Computed values

NbAs2(100) surface (C2/m, No. 12), 16.3 Å thin film by SevenNet-l3i5 (machine-learned potential) → γ_surf 1.3 J/m^2
VSnO4(100) surface (Cmmm, No. 65), 6.5 Å thin film by GGA-PBEsol → VBM depth below vacuum 6.5 eV
ordered Na0.5Li0.5CuO2 (P-1, No. 2), neutral oxygen vacancy (V_O) (4-fold site), relative to the pure elements, supercell of 24 atoms by AM05 (remark: doubtful: it includes the strain energy of another functional's geometry) → E_form 1.8 eV
ordered CdS0.6Se0.4(11-20) surface (R3m, No. 160), 8.5 Å thin film by GGA-PBE → VBM depth below vacuum 5.9 eV
Ti3S5Se, 2D form by GFN1-xTB (tight binding) → density of states N(E) averaged over approximately EF ± 0.4 eV 0.616 states/eV per atom
dhcp Cu(0001) surface, 18.7 Å thin film by GGA-PBE (remark: doubtful: it includes the strain energy of another functional's geometry) → γ_surf 1.3 J/m^2 [experiment: Cu (Fm-3m): mean surface energy 1.72 J/m² (polycrystal)]
CoPdAs(001) surface (Pnma, No. 62), 10.4 Å thin film by PET-OMat-S (machine-learned potential) → γ_surf 1.2 J/m^2
ordered Mg0.5Zn0.5H2O2, neutral oxygen vacancy (V_O) (3-fold site) in a sheet, 20-site supercell by GGA-PBE (remark: doubtful) → VBM depth below vacuum 3.7 eV
ordered ZnS0.75Se0.25(010) surface (Cm, No. 8), 7.8 Å thin film by r2SCAN+rVV10 (remark: doubtful: it includes the strain energy of another functional's geometry) → γ_surf 0.6 J/m^2
ZrNb2CN2 (Immm, No. 71) by r²SCAN → density of states N(E) averaged over approximately EF ± 0.2 eV 0.326 states/eV per atom
MnP-type RhGe by AM05 → density of states N(E) averaged over approximately EF ± 0.2 eV 0.473 states/eV per atom
Ti3Sn (Cmcm), (001) surface, 7.1 Å film by GGA-PBE → density of states N(E) averaged over approximately EF ± 0.2 eV 1.873 states/eV per atom
NiAl (P213), (001) surface, 4.6 Å film by EAM (force field) → γ_surf 1.8 J/m^2
bcc Au(111) surface, 3.7 Å thin film by PET-MAD-S 1.6 (machine-learned potential) → γ_surf 1.2 J/m^2 [experiment: Au (Fm-3m): mean surface energy 1.35 J/m² (solid-vapor interface)]
TiSnSe4 (P2_1/m, No. 11), 2D form, 2 ML by PBE+D3(BJ) → average nearest-neighbor distance 2.588 Å, thickness between the outermost atoms 9.307 Å, mean interlayer spacing ⟨d⟩ 5.994 Å
ordered Cd0.5Mg0.25Zn0.25Te (P-42m, No. 111) by RPBE → volume 36 Å³ per atom
ordered In0.5Ga0.5Te (Pm, No. 6), neutral indium vacancy (V_In) (site 3 of 3), 24-site supercell by PBE+D4 → density of states N(E) averaged over approximately EF ± 0.4 eV 0.359 states/eV per atom
bcc In by GGA-PBE → volume 27 Å³ per atom [experiment: In (I4/mmm): volume 26.14 Å³/atom (diffraction)]
TaWMo2 (Cmm2, No. 35) by GGA-PBE → volume 16 Å³ per atom
Pt3S2Se4 (C2/m, No. 12) by GGA-PBEsol → lowest zone-centre optic mode frequency (negative when imaginary) 97.43 cm-1
C (R-3m), sheet, 3 layers by rev-vdW-DF2 → cleavage energy 0.4 J/m^2
MgGeTi2O6 (R3, No. 146) by GGA-PBE → volume 11 Å³ per atom
MgS (P63mc) by GGA-PBEsol → volume 23 Å³ per atom [experiment: MgS (Fm-3m): volume 17.61 Å³/atom (diffraction)]
Pb2Be2MgS5(100) surface (C2/m, No. 12), 19.3 Å thin film by GGA-PBEsol → EA 5.0 eV
Ag3Sb(100) surface (Pmmn, No. 59), 9.8 Å thin film by GGA-PBE → γ_surf 0.5 J/m^2
Bi2Sb2S3Te3 (Cm), sheet, 1 layer by LDA → EA 4.8 eV
pyrite-type PdAs2, neutral palladium-on-arsenic antisite defect (Pd_As), 24-site supercell by GGA-PBE → density of states N(E) averaged over approximately EF ± 0.4 eV 0.278 states/eV per atom
zinc-blende InN(110) surface, 10.6 Å thin film by MS2 (remark: doubtful: it includes the strain energy of another functional's geometry) → γ_surf 1.5 J/m^2
TiSn2S3Se3 (R3, No. 146), 2D form, layer number N = 1 by HSE (remark: doubtful) → EA 5.8 eV
InBi, thin (100)-oriented layer, ≈12 Å thick, Bi → Sb substitution at the outermost Bi sites by GGA-PBEsol → work function Φ 4.3 eV
Na2LiRh3O6 (C2/m), (010) surface, 14.1 Å film by r2SCAN0 (remark: doubtful: the step to a band edge, which was taken from another method's bands, may not hold here) → computed energy band gap 2.2 eV
Hg2AsI (R3m, No. 160) by r²SCAN → density of states N(E) averaged over approximately EF ± 0.4 eV 0.066 states/eV per atom